First-principles data

intermetallic La2PdAl6 (space group P-3m1)
functional: DFT-PBEsol
remark: without LO-TO splitting
maximum zone-center phonon frequency (no LO-TO splitting): 292 cm^-1

intermetallic InPd (space group P63/mmc), same cell size and shape as InCu
functional: DFT-r2SCAN
frequency of the lowest Γ-point optical mode (negative values denote imaginary frequencies): 97.30 cm^-1

Zn3MgS3Se (space group R3m)
functional: DFT-PBEsol
total (electronic + ionic) dielectric constant: 8.7

niobium zirconium titanium nitride (NbZrTi2N4) (space group Pmm2)
functional: DFT (LDA)
DOS near EF (about ±0.2 eV): 0.462 states/eV per atom

In3AgAs2S2 (space group P-4m2), under an applied pressure of 3 GPa
functional: DFT-HSE06
cell volume per atom: 25.4 Å³ per atom

barium chromium nickel arsenide (BaCrNiAs2) (space group I-4m2), (100) biaxial strain, ε = +1.2%
functional: DFT-r2SCAN
remark: doubtful
theoretical VBM–CBM gap: 0.00 eV

intermetallic LaCeIr2Ga6 (space group Amm2)
functional: SOGGA
DOS near EF (about ±0.2 eV): 0.916 states/eV per atom

intermetallic Cu2NiCo (space group P4/mmm)
functional: MACE-MPA-0 (machine-learned potential)
compression modulus: 158 GPa

Mg3HgS2Se2 (space group R3m)
functional: DFT-r2SCAN
frequency of the lowest Γ-point optical mode (negative values denote imaginary frequencies): 27.65 cm^-1
one-third of the trace of the high-frequency dielectric tensor: 4.975
long-wavelength refractive index n∞ averaged over polarisation directions: 2.230

tantalum tungsten molybdenum silicide (TaWMo2Si8) (space group Pmmm)
functional: DFT-HSE06
E_f: -0.47 eV atom⁻¹

BiRa4P3H4 (space group R3m)
functional: PET-MAD-S 1.6 (machine-learned potential)
E_f: -0.61 eV atom⁻¹

yttrium pyrogermanate (Y2Ge2O7) (space group C2/m)
functional: PBEsol+SOC
cell volume per atom: 14.0 Å³ per atom
lab value: Y2Ge2O7 (P43212): volume = 13.01 Å³/atom (295 K, diffraction)

Ag2CdGeSeTe3 (space group Cm), +1% uniaxial strain along [100]
functional: DFT-r2SCAN
elastic strain energy: 0.378 meV atom⁻¹
uniaxial stress (tension positive): 0.391 GPa

intermetallic La2NiZn (space group Amm2)
functional: MS0
theoretical VBM–CBM gap: 0.00 eV

GaAl2BP4 (space group R3m), -1.2% biaxial strain in the (0001) plane
functional: DFT-PBEsol
remark: without LO-TO splitting
maximum zone-center phonon frequency (no LO-TO splitting): 718 cm^-1

Na2YBiTe4 (space group P2/m), +2% biaxial strain in the (100) plane
functional: DFT-r2SCAN
elastic strain energy: 4.155 meV atom⁻¹
mean in-plane stress σ∥ (positive = tensile): 0.997 GPa